PtSSe (space group P2/m, #10) was studied in BEEF-vdW (remark: doubtful: it relaxed to a cell whose proportions differ from the given one's by over 8%), where its atomic volume equals 23.1 Å³/atom.
Within SOGGA, Ca3MgSr2Ba6 (space group Imm2, #44) is found to have an atomic volume of 48.0 Å³/atom.
CuAg4Si (space group P4/mmm, #123) was studied in r²SCAN, where its atomic volume equals 18.0 Å³/atom.
Within PET-OMat-S (machine-learned potential), BiZnTi (space group I4/mmm, #139) is found to have an atomic volume of 21.1 Å³/atom.
Within TM, CdLiCsTe2 (space group I-4m2, #119) is found to have an atomic volume of 32.8 Å³/atom.
wurtzite ZnO (+1% uniaxial strain along [1-100]) was studied in PBEsol, where its atomic volume equals 11.8 Å³/atom. In the lab, unstrained ZnO (P63mc) shows a volume of 11.90 Å³/atom (293 K, diffraction).
Within HSEsol, ordered Ge0.5Si1.5C3 (space group Cm, #8) (at 10 GPa) is found to have an atomic volume of 9.2 Å³/atom.
Ti5Mg (space group P-6m2, #187) (at 5 GPa) was studied in optB88-vdW, where its atomic volume equals 16.9 Å³/atom.